Computed values

[hybrid DFT (HSE06)] TiSi5N8 (space group I-4, no. 82): theoretical smallest direct gap = 4.260 eV
[HSE06@PBE] CaAu2O4 (space group I41/a, no. 88): theoretical smallest direct gap = 3.206 eV
[DFT (PBEsol)] ordered Ge2.5Si0.5N4 (space group R-3m, no. 166), under biaxial strain of +2% in the (0001) plane: energy relative to the unstrained cell = 13.97 meV/atom, mean in-plane stress, positive in tension = 11.39 GPa
[GW (G0W0@PBEsol)] wurtzite ZnTe (space group P63mc): theoretical band gap = 2.25 eV [experimental value: ZnTe (P63mc): band gap = 2.3 eV (nanostructure, micro-photoluminescence of single nanowires at room temperature)]
[DFT (PBE)] Cd3Cu3P4 (space group P-42m, no. 111), at 8 GPa: volume = 18.1 Å³ per atom
[DFT (PBEsol)] SnSi5C6 (space group Pm, no. 6), under biaxial strain of +0.75% in the (001) plane: hole mass (harmonic mean over directions) = 0.546 m_e
[DFT (PBEsol)] SrCaVO4 (space group I4mm, no. 107), uniaxial strain ∥ [001]: -0.8%: lattice constant a = 3.748 Å, lattice constant c = 12.17 Å, density = 4.714 g/cm³, mean distance to the nearest neighbour = 2.033 Å, shortest distance from Sr to its first shell of neighbours = 2.352 Å, longest distance from Sr to its first shell of neighbours = 2.659 Å
[PBE0@PBE] BiInSe2Te, two-dimensional (2D) nanosheet: theoretical smallest direct gap = 2.406 eV
[vdW-DF] PbSnTe2 (space group P4/mmm, no. 123), uniaxial strain ∥ [100]: +0.75%: energy relative to the unstrained cell = 0.254 meV/atom, uniaxial stress, positive in tension = 0.334 GPa
[PET-OMAD-S (machine-learned potential)] hexagonal close-packed aluminium (remark: without LO-TO splitting): top optical phonon = 305 cm⁻¹
[PET-MAD-S 1.6 (machine-learned potential)] LiY2Zn8In (space group Pmmm): energy of formation = -0.35 eV per atom
[WC] NiCo2Sn2 (space group P3m1, no. 156): density of states within about 0.2 eV of the Fermi level = 0.928 states/eV per atom